Nb2Hf3Ti2C7 (#44)
functional: rSCAN
density of states within about 0.4 eV of the Fermi energy: 0.225 states/eV per atom

Ni3Pt (#47), +0.8% uniaxial strain along [010]
functional: PET-OMat-S (machine-learned potential)
V/N: 12.2 Å³/atom

Pb6S3SeTe2 (#10), +3% biaxial strain in the (001) plane, other dimensions held
functional: DFT (PBE)
average nearest-neighbor distance: 3.124 Å
shortest S–X distance (X in the first shell): 3.052 Å
largest S–ligand distance in the first coordination shell: 3.197 Å

GaInSe2 (#187)
functional: GW (G₀W₀@PBE)
calculated min. direct gap: 1.120 eV

InLiSeTe (#24), +0.75% biaxial strain in the (001) plane
functional: AM05
V/N: 30.1 Å³/atom

PtTe (#225)
functional: PET-OMAD-S (machine-learned potential)
remark: doubtful: it includes the strain energy of another functional's geometry
relative energy E_rel (reference: R-3m structure): 174.0 meV per atom

zircon-type ZrSiO4
functional: HSE06@PBE
calculated min. direct gap: 7.222 eV

GaAl5P6 (#157)
functional: DFT (PBEsol)
E_form: -0.54 eV per atom

SnCa6Sr (#123)
functional: SevenNet-0 (machine-learned potential)
arithmetic mean of the Voigt and Reuss shear moduli: 7.00 GPa
Hill Young's modulus EH: 18.75 GPa
c11: 24.19 GPa
c12: 16.44 GPa
c13: 16.44 GPa
c33: 29.91 GPa

tetragonal MgF2, at 10 GPa
functional: DFT-LDA
calculated VBM–CBM gap: 7.28 eV
experiment: MgF2 (P42/mnm) at ambient pressure: band gap 12.2 eV

Cr2Ti3N5 (#12)
functional: DFT (r2SCAN)
remark: doubtful: it includes the strain energy of another functional's geometry
E_form: -1.47 eV per atom

ZrPbNAs (#156), at 4 GPa
functional: rev-vdW-DF2
density of states within about 0.2 eV of the Fermi energy: 0.396 states/eV per atom
⟨vF⟩: 7.246 10⁵ m/s

Fe4YP2 (#136)
functional: DFT (PBE)
largest single-site spin moment (m_max): 0.940 μ_B

Ta3Hf2C5 (#166), +2% biaxial strain in the (0001) plane
functional: DFT-LDA
density of states within about 0.2 eV of the Fermi energy: 0.287 states/eV per atom

anatase HfO2 (#141), -3% biaxial strain in the (001) plane
functional: PW91
calculated VBM–CBM gap: 4.86 eV
experiment: unstrained HfO2 (P21/c): band gap 5.9 eV

SrCaTi2O6 (I-42m), at 6 GPa
functional: DFT (PBEsol)
V/N: 11.0 Å³/atom

rock-salt TiC
functional: DFT (PBE)
remark: doubtful; without LO-TO splitting
ω_max(Γ): 510 cm^-1

InAl3As4 (P2/m)
functional: DFT-LDA
density of states within about 0.2 eV of the Fermi energy: 0.292 states/eV per atom

AlGaO3, 2D form
functional: PBEsol+SOC
orientationally averaged effective hole mass (harmonic average): 4.794 m₀

IrO2, 2D form, +2% biaxial strain in its plane
functional: DFT (r2SCAN)
work function φ: 6.68 eV

SnGeSi2S8 (Imm2)
functional: SevenNet-l3i5 (machine-learned potential)
remark: without LO-TO splitting
ω_max(Γ): 425 cm^-1

Ti2RuCu (P4/mmm)
functional: optB86b-vdW
remark: doubtful: it includes the strain energy of another functional's geometry
E_form: -0.39 eV per atom

Co4GeTi (#187), at 5 GPa
functional: DFT (r2SCAN)
density of states within about 0.2 eV of the Fermi energy: 0.870 states/eV per atom

Ta3NbC4 (Pmm2), +0.5% uniaxial strain along [001]
functional: DFT (PBE)
calculated VBM–CBM gap: 0.00 eV

SnRuSr2O6 (#87)
functional: DFT (r2SCAN)
net magnetization: 0.20 μB/atom

GaBaLiP2 (#119), -1% uniaxial strain along [001]
functional: DFT (PBEsol)
remark: doubtful: the gap is so narrow that the bands may be inverted
average electron effective mass: 0.29 m₀

PtRh (#123), +0.8% biaxial strain in the (110) plane
functional: DFT (PBEsol)
density of states within about 0.2 eV of the Fermi energy: 1.747 states/eV per atom
E_strained − E_unstrained: 2.075 meV per atom
avg. in-plane stress (+ = tension): 2.961 GPa

Al2B3N3P2 (Cm), at 10 GPa
functional: DFT (PBE)
calculated min. direct gap: 1.463 eV

orthorhombic SiSe2 (#72), +3% biaxial strain in the (100) plane
functional: GW (G₀W₀@PBE)
calculated VBM–CBM gap: 3.25 eV
experiment: unstrained SiSe2 (phase not stated): band gap 2.4 eV

MoWTe4 (#51), +1% uniaxial strain along [001]
functional: rVV10
lowest Γ-point phonon frequency excluding acoustic modes (imaginary reported as negative): 21.53 cm^-1

PbCs2F6 (#225)
functional: DFT (r2SCAN)
average electron effective mass: 1.16 m₀

GeSb2S2Te2 (#160)
functional: LAK
remark: doubtful: the gap is so narrow that the bands may be inverted
orientationally averaged effective hole mass (harmonic average): 0.200 m₀